Simulation summary

* La5NSe4 (#12): r2SCAN calculated band gap E_g 0.00 eV
* CuBC4N4 (#215): r2SCAN+rVV10 calculated band gap E_g 3.47 eV
* Mg2CdZnTe4 (I-4): HSE06 calculated band gap E_g 2.53 eV
* Li2ZrCl6 (P42/mnm): r2SCAN+rVV10 calculated band gap E_g 3.43 eV
* Sc2GeO5 (Pnma): HSE06 calculated band gap E_g 5.32 eV
* Y3K3Sb4 (#220): HSE06 calculated band gap E_g 1.39 eV
* Al3Nb12C8 (#193): r2SCAN calculated band gap E_g 0.00 eV
* Ga4Hg2Y3Ge2 (#164): r2SCAN calculated band gap E_g 0.00 eV
* Ca4CN4 (#62): HSE06 calculated band gap E_g 2.69 eV
* Ga2Te5 (I4/m): HSE06 calculated band gap E_g 1.52 eV; vs measured: Ga2Te5 (I4/m): smallest direct gap 1.36 eV (film, optical absorption corrected for scattering)
* MgAl2Te4 (I-4): HSE06 calculated band gap E_g 2.93 eV
* ordered Ba0.5Sr0.5O2 (#12): HSE06 calculated band gap E_g 4.71 eV
* ScLaS3 (#62): evGW0 calculated band gap E_g 3.79 eV
* TiCl2 (#194): HSE06+D3 calculated band gap E_g 1.52 eV
* AlBeSm3O7 (#173): r2SCAN (remark: 4f levels left out) calculated band gap E_g 5.38 eV
* CdAg2GeTe4 (#82): HSE06 calculated band gap E_g 0.82 eV
* Rh3Ni6Sb7Te5 (#157): r2SCAN calculated band gap E_g 0.00 eV
* MgCa3TeSe3 (#123): HSE06 with spin-orbit coupling calculated band gap E_g 2.22 eV
* Al2CaTe2S2 (#166): HSE06 calculated band gap E_g 3.15 eV
* NaTi2TaN4 (R3m): r2SCAN calculated band gap E_g 0.00 eV
* CdPbI4 (#62): HSE06 calculated band gap E_g 3.11 eV
* zinc-blende BeTe, start: HSE06: GW (G₀W₀@HSE06) calculated band gap E_g 3.31 eV; vs measured: band gap 2.8 eV (zinc blende, 300 K, indirect, optical reflection)
* ordered Ge0.125Si0.875 (#166): HSE06 calculated band gap E_g 1.08 eV
* Ni2SiO4 (#227): HSE06 calculated band gap E_g 4.94 eV